Computed values

evGW0@r2SCAN run on Cs2NaYCl6 (Fm-3m) finished: calculated bandgap energy = 8.43 eV
HSE03 run on InVO2 (R-3m), +3% shear strain between [0001] and [1-100] finished: calculated bandgap energy = 0.00 eV
DFT-PBEsol run on ClGeSr (R-3m) finished: calculated bandgap energy = 0.00 eV
DFT (LDA) run on TlCdFBr2 (P21/m) finished: calculated bandgap energy = 2.91 eV
DFT-HSE06 run on AgPbRhS4 (Imma) finished: calculated bandgap energy = 0.79 eV
HSE06+D3(BJ) run on Zn3InAlS6 (R3m) finished: calculated bandgap energy = 0.86 eV
HISS run on Cs2PbSb2 (Ibam) finished: calculated bandgap energy = 1.09 eV
DFT-HSE06 run on AgO2Sc (P63/mmc), at p = 16 GPa finished: calculated bandgap energy = 3.61 eV; vs experiment: AgO2Sc (R-3m) at ambient pressure: optical gap 3.8 eV (powder, diffuse reflectance)
DFT-r2SCAN run on LaLu3Se4F4 (Imm2) finished: calculated bandgap energy = 2.32 eV
HSE12s run on LaAuGa6 (P4/mmm), at 5 GPa finished: calculated bandgap energy = 0.00 eV
DFT-HSE06 run on F2LaS2Sb (Pmn21), biaxially strained by +1.5% in the (001) plane finished: calculated bandgap energy = 2.49 eV
SCAN+rVV10 run on InGa3P3Sb (P3m1) finished: calculated bandgap energy = 0.00 eV
HISS+SOC run on Sn3GeO8 (Cmmm) finished: calculated bandgap energy = 4.42 eV
PBE0 run on I4MgV (R-3m), +3.6% axial strain in the [11-20] direction (remark: doubtful: the k-points may have missed a band edge, or a crossing of bands) finished: calculated bandgap energy = 4.36 eV
r2SCAN0+SOC run on In2MgS3Se (P1), +3.6% axial strain in the [100] direction finished: calculated bandgap energy = 3.61 eV
HISS run on CH4 (C2/c), at p = 2 GPa finished: calculated bandgap energy = 10.40 eV
DFT-HSE06 run on SSn2Te3 (P-3m1), constrained to the Mo2STe3 lattice finished: calculated bandgap energy = 0.00 eV
DD-r2SCANH run on Cu2S2SiTe2Zn (C2), biaxially strained by -0.75% in the (001) plane finished: calculated bandgap energy = 1.83 eV
DFT-HSE06 run on Al2GaN4Y (Pmm2), [010] axis strained by +3.6%, remaining dimensions unchanged finished: calculated bandgap energy = 3.17 eV
r2SCAN+D3(BJ) run on CsLiSe (P-6m2), on the lattice of CsLiS finished: calculated bandgap energy = 2.66 eV
DFT-HSE06 run on BCuMgRh2 (P4/mmm), constrained to the MgRh2PtB lattice finished: calculated bandgap energy = 0.00 eV
optB88-vdW run on HgMnSe2 (R3m) (remark: not the ground state) finished: calculated bandgap energy = 0.00 eV
DFT (LDA) run on 2H-Se2W, at p = 1 GPa finished: calculated bandgap energy = 0.76 eV; vs experiment: Se2W (2H, P63/mmc) at ambient pressure: band gap 1.2 eV (bulk, indirect)
PBEsol+DMFT run on VPd2Zn (Fmmm) finished: calculated bandgap energy = 0.00 eV